First-principles data

Formula & Space group & Case & Theory & Remark & Calculated band gap [eV] & observed \\
\hline
MgV$_2$O$_6$ & P$\bar{1}$ & - & hybrid DFT (HSE06) & - & 3.86 & - \\
BaZrTe$_3$ & Pnma & - & hybrid DFT (HSE06) & - & 0.31 & - \\
CsCl-type RhIn & Pm$\bar{3}$m & - & DFT (r2SCAN) & - & 0.00 & - \\
monoclinic AlBeY$_{2}$BO$_{7}$ & P2$_{1}$ & - & DD-RSH-CAM with spin-orbit coupling & - & 8.57 & - \\
Y$_2$Ir$_2$In & P4/mbm & - & DFT (r2SCAN) & - & 0.00 & - \\
CdGa$_9$Sb$_9$Se & R3m & - & HSE06+D3 & - & 0.81 & - \\
Sr3Sc4O9 & R3 & - & hybrid DFT (HSE06) & - & 5.40 & - \\
Nd2O3 & Ia-3 & - & r²SCANh & 4f levels left out & 4.93 & Nd2O3 (Ia-3): optical gap 4.8 eV (give or take 0.1, at an unstated temperature, by spectroscopic ellipsometry, on an epitaxial film) \\
Li2Tl2GeTe4 & C222 & - & DD-RSH-CAM with spin-orbit coupling & - & 1.14 & - \\
CoSeI & Pmmn & - & hybrid DFT (HSE06) & - & 0.39 & - \\
Sc$_4$MgIn$_3$ & I4/mmm & NM calculation & r²SCAN+rVV10 & - & 0.00 & - \\
La$_3$GaTe$_6$ & Cmc2$_1$ & - & r²SCAN+rVV10 & - & 1.17 & - \\